When Cu2SnSTeSe [P21] is calculated with GGA-PBEsol, the atomic volume is 23 Å³/atom.
When corundum-type Ga2O3 (biaxially strained by -1.2% in the (10-10) plane) is calculated with r²SCAN, the atomic volume is 10 Å³/atom. In experiments on unstrained Ga2O3 (C2/m), the volume is 10.44 Å³/atom (273 K, diffraction).
When Al5P4As [I-4] (at 2 GPa) is calculated with GFN1-xTB (tight binding), the atomic volume is 21 Å³/atom.
When MgZrAuPd [F-43m] is calculated with r2SCAN+SOC, the atomic volume is 18 Å³/atom.
When TaHfWMo [F-43m] is calculated with mBEEF, the atomic volume is 17 Å³/atom.
When KNa2TlBrCl3 [Pm] (biaxially strained by -3% in the (001) plane) is calculated with CAM-B3LYP, the atomic volume is 28 Å³/atom.
We ran AM05 on 9R-ZnS and found that its atomic volume is 19 Å³/atom. As measured, ZnS (16-layer polytype, P63mc) has a volume of 19.78 Å³/atom (diffraction).
When NiAgPb4 [P4/mmm] is calculated with GGA-PBEsol, the atomic volume is 25 Å³/atom.